## L12 Pt₃Mn, (111) surface plane, t_film = 6.7 Å
r2SCAN+rVV10 results
remark: doubtful: it includes the strain energy of another functional's geometry
surface energy: 2.2 J/m²

## ordered BaHf₀.₅Zr₀.₅O₃ [P4/mmm]
PW91 results
C44: 91.89 GPa

## NiPdGeSi [Pmn2₁], (100) surface plane, t_film = 8.4 Å
r2SCAN results
vacuum work function: 4.7 eV

## ordered Mg₀.₂₅Cd₀.₅Zn₀.₂₅O [Pm], neutral oxygen monovacancy (next to 3 Cd and 1 Mg), 32-atom cell, chemical potentials of the pure elements
PBEsol results
formation energy: 2.8 eV

## AlMg₂N₂I [I-4m2], neutral antisite magnesium on the aluminum sublattice, 30-atom cell, chemical potentials of the pure elements
PET-OMat-S (machine-learned potential) results
formation energy: 0.3 eV

## ordered Ge₀.₅Si₂.₅N₄ [I-4]
HSE06 results
calculated largest spacing between adjacent energy levels near the Fermi level: 5.211 eV
calculated energy separation between the highest filled and lowest empty states: 5.211 eV

## In₆Se₅S [Cm]
MACE-MPA-0+D3(BJ) (machine-learned potential) results
B_0: 28 GPa

## RhB [P6₃/mmc], boron-site sulfur, 1 of 16 replaced
PBEsol results
cell parameter a: 3.402 Å
cell parameter along the c axis: 4.077 Å
avg. dopant–NN distance (8 neighbors): 2.276 Å
volume change per atom: 2.552 %

## ordered Ge₀.₇₅Si₀.₂₅ [P-1], neutral interstitial silicon, 32-atom simulation cell
PBE results
largest displacement magnitude among host-lattice atoms: 1.515 Å

## GeSb₂Te₄ [R3m], two-dimensional (2D) nanosheet, 2 monolayers
LAK results
remark: doubtful
IP: 5.2 eV

## CsRbSn4Cl5Br5 [P1]
PBEsol results
remark: doubtful
hole conductivity effective mass (directional harmonic mean): 2.517 m_0

## L12 Pt₃V
LDA results
remark: doubtful: it includes the strain energy of another functional's geometry
formation energy from the elements: -0.4 eV per atom
experiment: Pt3V (I4/mmm): formation enthalpy = -110 kJ/mol (direct synthesis calorimetry at 1473 K)

## rhombohedral InSe, two-dimensional (2D) nanosheet, 1L nanosheet
PBE+D3(BJ) results
hole conductivity effective mass (directional harmonic mean): 4.072 m_0

## PtBaP [P2₁3], barium-site strontium, 1 of 8 replaced
MACE-MPA-0 (machine-learned potential) results
substitution energy: -0.1 eV

## NbZrCN [P4/mmm], neutral carbon monovacancy, 32-atom simulation cell
r2SCAN results
mean radial displacement of the defect's first coordination shell (positive outward): 0.114 Å
largest displacement magnitude among host-lattice atoms: 0.139 Å

## B₄N₃P [R-3m], two-dimensional (2D) nanosheet, 2 monolayers
r2SCAN results
EA: 2.9 eV